BeCd3S2Se2 [R3m, No. 160], -0.5% biaxial strain parallel to (10-10) | r2SCAN meta-GGA | wavenumber of the lowest-lying optical phonon at the Brillouin zone centre (negative if imaginary) 27.55 cm-1 | mean electronic dielectric constant ε_∞ 5.811 | zero-frequency electronic refractive index (directional average) 2.410
MgAl2TiO6 [R3, No. 146] | evGW0@PBEsol | computed lowest direct bandgap 6.767 eV
La3SbAs2 [Immm, No. 71] | r2SCAN meta-GGA | unit-cell parameter a 4.456 Å | lattice parameter b 6.343 Å | length of lattice vector c 13.43 Å | density ρ 6.023 g/cm³ | mean nearest-neighbour (NN) spacing 3.109 Å | avg. distance from As to its 6 NNs 3.135 Å
Ba4ZnCuO6 [C2/m, No. 12] | r2SCAN meta-GGA | density ρ 6.172 g/cm³ | unit-cell parameter a 5.646 Å | lattice parameter b 13.16 Å | length of lattice vector c 5.644 Å | β (conventional cell) 96.81 ° | average Zn-site bond length (4 nearest neighbors) 2.064 Å
CaLu2Ru [P4/mmm, No. 123], keeping the CaY2Ru lattice | LAK | DOS within ~0.2 eV of E_F 0.554 states/eV per atom
Ca2NF [R-3m] | PET-OMAD-S (machine-learned potential) | mean atomic volume 15.0 Å³ per atom
BeCd4Se3Te2 [Imm2] | r²SCAN+D4 | hole conductivity effective mass (directional harmonic mean) 0.265 mₑ
CrRh2 [Immm, No. 71] | HSE06 hybrid DFT (remark: not the ground state; doubtful; without LO-TO splitting) | highest optical phonon frequency at Γ 250 cm-1
CaVO2H [P4/mmm, No. 123] | DFT (PBEsol) (remark: not the ground state; doubtful; without LO-TO splitting) | highest optical phonon frequency at Γ 1734 cm-1
HfMoGe [Pnma, No. 62], +0.5% biaxial strain parallel to (010) | r2SCAN meta-GGA (remark: without LO-TO splitting) | highest optical phonon frequency at Γ 306 cm-1
In2Al3P4As [R3m] | DFT (PBEsol) | wavenumber of the lowest-lying optical phonon at the Brillouin zone centre (negative if imaginary) 39.74 cm-1
Al3NPAs [P3m1, No. 156], +0.5% biaxial strain parallel to (11-20) | DFT (PBEsol) | mean atomic volume 17.6 Å³ per atom
Sr2Ag3AuAl6 [P-6m2, No. 187] | r2SCAN meta-GGA | formation energy from the elements -0.38 eV atom⁻¹
Nb3Zn [Pm-3n, No. 223] | r2SCAN meta-GGA | DOS within ~0.2 eV of E_F 1.241 states/eV per atom
Ba2ScSbO6 [Fm-3m, No. 225], +1.5% biaxial strain parallel to (001) | HSE06 hybrid DFT | computed bandgap energy 5.08 eV; vs observed: unstrained Ba2ScSbO6 (Fm-3m): band gap = 4.2 eV (powder, diffuse reflectance)
Rb2Li2SiO4 [C2/m, No. 12] | TASK | hole conductivity effective mass (directional harmonic mean) 2.126 mₑ